DFT results

vdW-DF3-opt2 run on L12 ScAl₃ finished: C33 = 185 GPa, C44 = 70.8 GPa, C66 = 70.8 GPa
AM05 run on spinel Er₂CdS₄ finished: mean atomic volume = 24.3 Å³ per atom [observed: volume 24.42 Å³/atom (diffraction)]
r²SCAN+D4 run on W₅B₂₁ (space group P6₃/m) finished: mean atomic volume = 8.4 Å³ per atom
r²SCAN run on thiospinel ZnCr₂S₄ finished: lattice parameter a = 10.006 Å [observed: a = 9.983 Å (spinel)]
optB86b-vdW run on SrFe₂As₂ (space group I4/mmm) (remark: the same as without the splitting, since it is a metal in optB86b-vdW) finished: highest phonon frequency as q → 0 including the nonanalytic term = 293 1/cm
PBE0 run on ZrB₁₂ (space group Fm3̄m) finished: lattice parameter a = 7.367 Å [observed: a = 7.408 Å]
MS2 run on orthorhombic OsB₂ (space group Pmmn) finished: formation energy per atom = -0.10 eV per atom
AM05 run on Eu₃In₂P₄ (space group Pnnm) finished: net spin moment = 2.32 μ_B/atom
revPBE run on CaIrO₃ (space group Cmcm) finished: calculated band gap = 0.00 eV [observed: band gap 0.34 eV (post-perovskite, resistivity)]
revTPSS run on MnTiO₃-I finished: formation energy per atom = -2.46 eV per atom [observed: formation enthalpy -1355.6 kJ/mol (298 K)]
G0W0 from r²SCAN run on scheelite-type BaMoO4 (space group I41/a), on the r2SCAN structure finished: calculated smallest direct gap = 6.61 eV [observed: optical gap 4.47 eV (scheelite, powder, ball-milled 30 min at 850 rpm, crystallite size 27 nm, UV-Vis absorption)]
BEEF-vdW run on rock salt RbI (space group Fm3̄m) finished: lattice parameter a = 7.563 Å [observed: a = 7.341 Å (rock-salt)]
evGW0 run on hexagonal perovskite Ba₅Ta₄O₁₅, r²SCAN-relaxed geometry finished: calculated smallest direct gap = 5.36 eV
an optimally tuned hybrid with spin-orbit coupling run on Ba₅Nb₄O₁₅ (space group P3̄m1), r²SCAN-relaxed geometry finished: calculated band gap = 4.65 eV [observed: band gap 3.85 eV (layered perovskite)]
HSE run on Hg₃Se₂Br₂ (space group C2/m) finished: lattice parameter a = 18.175 Å, lattice parameter b = 9.711 Å, c-axis lattice parameter = 10.047 Å, lattice angle β = 91.10 deg [observed: a = 17.529, b = 9.408, c = 9.775 Å (on the paper's own axes)]
r²SCANh run on KNb₃O₈ (space group Cmcm) (remark: the highest polar mode's) finished: transverse optical phonon frequency at the Γ point = 1013 1/cm
B3LYP run on LiNb₃O₈ (space group P2₁/c) finished: calculated smallest direct gap = 5.00 eV [observed: band gap 3.89 eV (powder, optical absorption edge)]
r²SCAN run on alpha-ThC2 (space group C2/c) finished: formation energy per atom = -0.39 eV per atom [observed: formation enthalpy -0.4049 eV/atom (monoclinic, 298 K)]
r²SCAN run on HgCdSBr (space group Cmmm) finished: mean atomic volume = 27.8 Å³ per atom
r²SCAN with independent particles and HSE06's gap, where absorption reaches 1 per μm run on monoclinic NaSbS₂, r²SCAN-relaxed geometry finished: calculated optical band gap energy = 1.88 eV [observed: optical gap 1.73 eV (at room temperature, by diffuse reflectance, on a powder)]
B3LYP run on skutterudite CoSb₃ finished: Debye temperature TD = 330 K [observed: Debye temperature 307 K (skutterudite)]
G0W0 from r²SCAN run on double perovskite Ba₂MgWO₆, r²SCAN-relaxed geometry finished: calculated smallest direct gap = 4.84 eV
revPBE run on siderite (FeCO3) (space group R-3c) (remark: in its own antiferromagnetic order) finished: net spin moment = 0.00 μ_B/atom
LC-ωPBE run on TbInO₃ (space group P6₃cm), r²SCAN-relaxed geometry (remark: 4f levels left out) finished: calculated smallest direct gap = 9.12 eV